formula & space group & case & measured & theory & remark & result \\
\hline
ScNi$_2$Pt$_2$Au & Imm2 & - & - & DFT (r2SCAN) & doubtful: the cell and its end members may not have kept one structure & enthalpy of mixing ΔH$_{mix}$ from the F$\bar{4}$3m end members ScNi$_4$Au and ScPt$_4$Au -73.72 meV atom⁻¹ \\
neodymium ditelluride & P4/nmm & - & volume = 29.30 Å³/atom (diffraction) & rMS-RPBEl & - & volume 30.9 A^3/atom \\
SrReO$_3$ & C2/m & antimony atom occupying a rhenium lattice site (SbRe), substituted fraction x = 1/6 & - & DFT-PBEsol & - & substitutional energy 2.11 eV \\
Ge2Bi2Se5 & Cm & - & - & DFT (r2SCAN) & - & calculated minimum direct band gap 0.600 eV \\
CaCo$_2$As$_2$ & I4/mmm & neutral arsenic vacancy (VAs), relative to the pure elements, supercell of 25 atoms & - & DFT-PBEsol & - & E$_f$ 3.14 eV \\
Cr2Pd4AgAu & I4/mmm & - & - & DFT (r2SCAN) & - & Poisson's ratio (Voigt–Reuss–Hill average) 0.324; polycrystalline longitudinal sound velocity 4.505 km s⁻¹; transverse sound velocity v$_t$ of the polycrystalline aggregate 2.299 km s⁻¹; Debye temperature from elastic constants 308.1 K \\
Ir$_4$Co$_5$ & I4/mmm & (100) surface plane, 7.7 Å thin film & - & hybrid DFT (HSE06) & doubtful: it includes the strain energy of another functional's geometry & E$_{surf}$ 2.40 J/m² \\
TaCu2Al & P4mm & (110) surface, 8.0 Å film & - & r2SCAN+SOC & - & E$_{surf}$ 2.07 J/m² \\
wolframite-type ScTaO4 & P2/c & Re substituting for Ta, 1 in 4 & - & DFT (r2SCAN) & doubtful: differences from other cells or methods may come from unequal k-meshes, smearings or other settings & maximum site-projected spin moment 1.028 Bohr magnetons \\
SnTiO3 & P-1 & Pb substituting for Sn, 1 in 6 & - & PET-OMat-S (machine-learned potential) & - & substitutional energy -0.02 eV \\
Sn2SSe3 & P-1 & - & - & SCAN+rVV10 & doubtful: it includes the strain energy of another functional's geometry & formation enthalpy -0.38 eV atom⁻¹ \\
IrPtSi & F$\bar{4}$3m & (110) surface plane, 9.9 Å thin film & - & HISS+SOC & doubtful: it includes the strain energy of another functional's geometry & E$_{surf}$ 2.36 J/m² \\
LaPt4Zn2Al & R-3m & (10-10) surface, 6.2 Å film & - & PET-MAD-S 1.6 (machine-learned potential) & - & E$_{surf}$ 1.54 J/m² \\
TiSbSe4 & C2/m & sheet, 1 layer & - & SevenNet-0 (machine-learned potential) & doubtful: it includes the strain energy of another functional's geometry & formation enthalpy -0.69 eV atom⁻¹ \\
Co2B & I4/mcm & - & band gap = 0 eV (a metal, no gap) & HISS & - & calculated bandgap energy 0.00 eV \\
Fe₂TbSi₂ & I4/mmm, #139 & V_Tb⁰ defect, cell size N_atoms = 25 & - & DFT-PBEsol & not the ground state & average DOS within approximately ±0.4 eV of the Fermi level 1.655 states/eV per atom; spin polarization P close to the Fermi level -60.50 %; cell spin magnetic moment 28.3 Bohr magnetons; maximum site-projected spin moment 5.953 Bohr magnetons \\
trimanganese dinitride & R$\bar{3}$c & (0001) surface plane, 9.1 Å thin film & - & DFT (r2SCAN) & - & average DOS within approximately ±0.2 eV of the Fermi level 0.515 states/eV per atom; spin polarization P close to the Fermi level 9.92 %; maximum site-projected spin moment 3.393 Bohr magnetons \\
La$_6$Hf$_2$Sc & Immm & - & - & DFT (r2SCAN) & - & ρ 7.301 g/cc; average nearest-neighbor distance ⟨d$_{NN}$⟩ 3.380 angstrom; lattice constant a 4.965 angstrom; lattice parameter b 10.61 angstrom; c-axis lattice parameter 10.67 angstrom; mean bond length at the Sc site for 12-fold coordination 3.581 angstrom \\
Mg$_5$LaY$_2$ & Fmmm & - & - & DFT-PBEsol & - & lattice constant a 7.451 angstrom; lattice parameter b 7.462 angstrom; c-axis lattice parameter 15.10 angstrom; ρ 3.467 g/cc; average nearest-neighbor distance ⟨d$_{NN}$⟩ 3.184 angstrom; mean bond length at the La site for 8-fold coordination 3.230 angstrom \\
Y$_7$Pd$_2$S$_2$ & Imm2 & (010) surface plane, 7.4 Å thin film & - & HISS & - & WF 3.51 eV \\
AlIn$_3$NPAs$_2$ & Pmm2 & - & - & GAM & - & enthalpy of mixing ΔH$_{mix}$ from the Pmm2 end members In$_4$NPAs$_2$ and Al$_4$NPAs$_2$ 18.32 meV atom⁻¹ \\
MgAl$_2$Se$_4$ & P$\bar{4}$2m & phosphorus atom occupying a selenium lattice site (PSe), substituted fraction x = 1/16 & - & MACE-MPA-0 (machine-learned potential) & - & substitutional energy 1.68 eV \\
RbTlS & P3m1 & (11$\bar{2}$0) surface plane, 6.4 Å thin film & - & HISS & - & calculated bandgap energy 2.32 eV \\
Sr$_5$Se$_4$Te & I4/m & - & - & DD-r2SCANH & - & calculated maximum bandgap in the neighbourhood of the Fermi energy 3.653 eV; calculated HOMO-LUMO gap 3.653 eV \\